| compound | space group | case | functional | remark | calculated bandgap [eV] | lab value |
|---|---|---|---|---|---|---|
| Mn2FePtPd4 | Pmm2 | - | GGA-PBEsol | not the ground state | 0.00 | - |
| 4H-CSi | P63mc, No. 186 | +2.4% uniaxial strain along [1-100] | HSE06 hybrid DFT | - | 3.01 | unstrained CSi (4H, P63mc): band gap 3.26 eV (300 K) |
| β-tridymite SiO2 | P63/mmc | - | GGA-PBEsol | - | 5.47 | SiO2 (P3221): optical gap 9.65 eV (low-loss EELS onset) |
| O9Pb3Ti2Zr | Cmmm, No. 65 | - | DFT-LDA | - | 1.99 | - |
| CdTe6Zn5 | P3m1, No. 156 | - | PBEsol0 | - | 2.64 | - |
| SrCaTi2O6 | P4/mmm | at 7.5 GPa | r2SCAN meta-GGA | - | 2.34 | - |
| Ag2AuSb2 | Aea2, No. 41 | - | PBEsol+SOC | - | 0.00 | - |
| tungstenite (S2W) | P63/mmc, No. 194 | -1.5% biaxial strain in the (0001) plane | HSE06@PBE | - | 1.52 | unstrained S2W (layer-type, P63/mmc): band gap 1.35 eV |
| NaNbSe2 | P63/mmc, No. 194 | - | GW (G0W0@PBE) | - | 0.79 | - |
| wurtzite CdTe | P63mc | at 1.5 GPa | r2SCAN meta-GGA | - | 1.32 | CdTe (P63mc): band gap 1.47 eV (film, UV-Vis absorption) |
| cubic BaO3Sn | - | - | r2SCAN meta-GGA | - | 1.43 | band gap 2.95 eV (cubic perovskite, single crystal, optical transmission) |
| CoFeLi2P2 | P-4m2, No. 115 | - | r2SCAN+rVV10 | - | 0.00 | - |